PtGa8Ge3Br32 (C2/m) | rev-vdW-DF2 | formation energy per atom -0.7 eV/atom
URuGa5 (P4/mmm) | r²SCAN | formation energy per atom -0.4 eV/atom
Ca7Pt24GeO48 (Cmmm) | PBEsol | formation energy per atom -1.1 eV/atom
ordered Mg0.5Hg0.5Te (R3m) | r2SCAN+rVV10 | formation energy per atom -0.6 eV/atom
NaBi4Te7 (P-3m1) | r2SCAN+rVV10 | formation energy per atom -0.3 eV/atom
V6CrGe (Pm-3) | r²SCAN | formation energy per atom -0.2 eV/atom
ScVO3 (Ibca) | HSE06 | formation energy per atom -3.2 eV/atom
Hg27PS26 (F-43m) | HSEsol | formation energy per atom -0.2 eV/atom
Ba12La8Ti8Nb7SbO60 (P3m1) | r²SCAN | formation energy per atom -3.3 eV/atom
ordered In0.75Ga0.25P (P-43m) | r²SCAN | formation energy per atom -0.4 eV/atom
RbBa2As5 (Cmc21) | r2SCAN+rVV10 | formation energy per atom -0.9 eV/atom
Ba8PbGe7O24 (P1) | HSE06 | formation energy per atom -2.3 eV/atom
Ru7IrO16 (Immm) | r²SCAN | formation energy per atom -1.2 eV/atom
Sr2Ca2NF5 (Immm) | HSE06 | formation energy per atom -3.2 eV/atom
HoFe6Ga6 (Immm) | r²SCAN | formation energy per atom -0.3 eV/atom
La3Cu28SiO48 (P1) | r2SCAN+U | formation energy per atom -0.9 eV/atom
t-barium tetrafluorostannate | rev-vdW-DF2 | formation energy per atom -3.2 eV/atom
Ag16Zn8HfSi7O32 (P1) | r2SCANh | formation energy per atom -1.6 eV/atom
LiZr4Te8 (C2/m) | r²SCAN | formation energy per atom -1.1 eV/atom
SrAuAs (P63/mmc) | r2SCAN+rVV10 | formation energy per atom -1.1 eV/atom
Ti4InN (Cmcm) | r²SCAN | formation energy per atom -0.8 eV/atom
La3Au8Al3 (C2/m) | r²SCAN | formation energy per atom -0.8 eV/atom
Sc5Si3 (P63/mcm) | revTPSS | formation energy per atom -0.9 eV/atom [measured: formation enthalpy = -719.1 kJ/mol (solute-solvent drop calorimetry at 1473 K)]
ThWSn2 (Pnma) | r2SCAN+rVV10 | formation energy per atom 0.0 eV/atom
Zr2V3Si4 (P21/c) | r²SCAN | formation energy per atom -0.8 eV/atom
Sc2Mo (Cmme) | r²SCAN | formation energy per atom 0.2 eV/atom
Ta4Co5 (I4/mmm) | r²SCAN | formation energy per atom -0.1 eV/atom
TiNb3C4 (Cmmm) | LDA | formation energy per atom -0.7 eV/atom
YBiO3 (R3c) | r²SCAN | formation energy per atom -2.5 eV/atom
AgGe12Si16As3 (P1) | r²SCAN | formation energy per atom 0.1 eV/atom
Tb2Os2Ge2B (C2/m) | PBEsol | formation energy per atom -0.6 eV/atom
CaGa2P2 (P63/mmc) | r²SCAN | formation energy per atom -0.8 eV/atom